Computed values

r2SCAN+D4 gives the (001) face of epsilon-MoO3 an ionization potential of 8.88 eV. Experimentally, MoO3 (Pnma) has an ionisation energy of 9.5 eV. HSE06 predicts that CaCuP3 (space group P212121) has a calculated electronic band gap of 1.48 eV. HSE06 gives GaLiO2 (space group Cm) a calculated electronic band gap of 3.48 eV. In experiments on GaLiO2 (Pna21), the band gap is 5.6 eV (powder, optical band gap). r2SCAN+rVV10 predicts that MgSnTe2 (space group P6_3mc) has a shear modulus G of 24 GPa and an elastic modulus of 61 GPa.